DFT results

When Li2TaSbO6 (space group R3) (at 9 GPa) is calculated with DFT-PBEsol, the average volume per atom is 10 Å³/atom. When orthorhombic NiPdGe2 (space group Pmn21) (biaxial ε∥ = -0.8%, (010) plane) is calculated with DFT-PBE, the average volume per atom is 15 Å³/atom. When rhombohedral Sn2Si3C2Ge3 (space group R3m) (biaxial ε∥ = +2.4%, (0001) plane) is calculated with DFT-PBEsol, the average volume per atom is 20 Å³/atom. We ran DFT-r2SCAN on cubic AlCu2Ru (space group Fm-3m) and found that its average volume per atom is 13 Å³/atom. As measured, C (Fd-3m) has a volume of 5.67 Å³/atom (303 K, diffraction). When cubic carbon (space group Ia-3) is calculated with DFT-PBE, the average volume per atom is 6 Å³/atom. When tetragonal TiZr2HfO8 (space group I-4) is calculated with DFT-PBE, the average volume per atom is 11 Å³/atom. We ran DFT-PBEsol on tetragonal Co6MoTa (space group P4/mmm) (at p = 5 GPa) and found that its average volume per atom is 11 Å³/atom. When hexagonal Zn3YPAs2 (space group P-6m2) is calculated with PET-MAD-S 1.6 (machine-learned potential), the average volume per atom is 26 Å³/atom.